* Ba2LaNbO6 (space group C2/m): r²SCAN+D3(BJ)-ATM ε(0) 45.1 [observed: static permittivity 45 (Hakki-Coleman resonator)]
* Al3B2Sb5 (space group Imm2): GGA-PBEsol E_f 0.19 eV per atom
* Sb2S2Se (space group R-3m): HSE06+D3 calculated direct band gap 1.023 eV [observed: Sb2S2Se (alloy, Pnma): band gap 1.42 eV (film, optical transmission)]
* CdGeN2 (space group I-4m2): rev-vdW-DF2 lowest ω_opt(Γ) (< 0 if imaginary) -62.25 cm-1
* γ-Si3N4, ε_[111] = +4.5%, uniaxial: LAK volume 8.6 Å3/atom [observed: unstrained Si3N4 (P63/m): volume 10.42 Å³/atom (diffraction)]
* CsLiSnBr5Cl (space group P1): GGA-PBEsol volume 35.8 Å3/atom
* RbMg4Sb3 (space group P4/mmm): PET-MAD-S 1.6+D3(BJ) (machine-learned potential) elastic modulus C44 10.25 GPa, polycrystalline Poisson's ratio ν (Hill average) 0.237, polycrystalline longitudinal elastic wave velocity vl 3.561 km/s, S-wave velocity of the polycrystalline material 2.090 km/s, θD from the mean sound velocity 221.8 K
* SrMg2O3 (space group Immm): GGA-PBEsol E_f -2.73 eV per atom
* K3HF2 (space group P-3m1): GGA-PBEsol (remark: without LO-TO splitting) highest phonon wavenumber at q = 0 (without LO–TO splitting) 757 cm-1
* BaSiO3 (space group P212121): HSE volume 16.2 Å3/atom
* Hf3ZrS5Te3 (space group P3m1): rVV10 E_f -1.34 eV per atom
* Zr2HfC3 (space group Immm): HISS N(E) within ~0.2 eV of EF 0.087 states/eV per atom
* HfVF6 (space group Fm-3m): LAK maximum local spin moment 2.681 μ_B
* MgPb4Se4S (space group Immm): r²SCAN (remark: doubtful) average high-frequency dielectric constant 13.35, zero-frequency electronic refractive index (directional average) 3.654
* In5GaSe3S3 (space group P3m1), +2.25% (0001) biaxial strain: PET-OMAD-S+D3(BJ) (machine-learned potential) strain energy per atom 7.081 meV/atom, average in-plane stress (tensile positive) 1.932 GPa
* Mg2CdS2Se (space group Cmc21): GGA-PBEsol (remark: without LO-TO splitting) highest phonon wavenumber at q = 0 (without LO–TO splitting) 342 cm-1
* Mg3PbSe4 (space group I-42m): rMS-RPBEl calculated direct band gap 2.550 eV
* HfCr2N (space group P4/nmm): MACE-MPA-0 (machine-learned potential) (remark: without LO-TO splitting) highest phonon wavenumber at q = 0 (without LO–TO splitting) 563 cm-1
* Rb2AgRhF6 (space group Fm-3m): r²SCAN+D3(BJ) ε(0) 7.2
* GaB4As5 (space group Cm): AM05 calculated direct band gap 0.709 eV
* K2CuIrH6 (space group P-3m1), +1% (0001) biaxial strain: r²SCAN lowest ω_opt(Γ) (< 0 if imaginary) -55.54 cm-1
* Al4SbPBi2 (space group I-4): HSE calculated band gap 1.22 eV
* Zn3Ag3Al2 (space group P-62m): DFT-LDA (remark: doubtful: it includes the strain energy of another functional's geometry) E_f 0.06 eV per atom
* Hg3Mg2Se5 (space group R3m): r²SCAN (remark: without LO-TO splitting) highest phonon wavenumber at q = 0 (without LO–TO splitting) 303 cm-1
* Mg2CdZnO4 (space group P-4m2): GGA-PBEsol elastic modulus C33 138.2 GPa, elastic modulus C44 51.86 GPa, polycrystalline Poisson's ratio ν (Hill average) 0.373, polycrystalline longitudinal elastic wave velocity vl 5.954 km/s, S-wave velocity of the polycrystalline material 2.680 km/s, θD from the mean sound velocity 384.5 K
* AlNbO4 (space group I-4m2), -1% (001) biaxial strain: SCAN volume 11.3 Å3/atom
* TlCl2Br (space group Cm): PET-OMat-S+D3(BJ) (machine-learned potential) K0 12 GPa
* Cs2WO2S2 (space group C2/c), -0.75% biaxial strain in the (001) plane: GGA-PBEsol strain energy per atom 0.276 meV/atom, average in-plane stress (tensile positive) -0.202 GPa
* TlNO3 (space group R3m): GGA-PBEsol crystallographic density Dx 5.260 g cm⁻³, mean nearest-neighbour distance 1.594 angstrom, cell length a 5.534 angstrom, Tl-site bond length averaged over the 9 nearest neighbours 2.942 angstrom [observed: TlNO3 (Pnma): density 5.55 g/cm³ (288 to 298 K)]
* Au2SiS3 (space group Cmc21): GGA-PBEsol lowest ω_opt(Γ) (< 0 if imaginary) 31.86 cm-1, average high-frequency dielectric constant 6.811, zero-frequency electronic refractive index (directional average) 2.610
* V6Ge2P (space group P-62m): PET-OMat-S (machine-learned potential) E_f -0.50 eV per atom
* In6NPSb4 (space group Pmm2): SOGGA volume 28.6 Å3/atom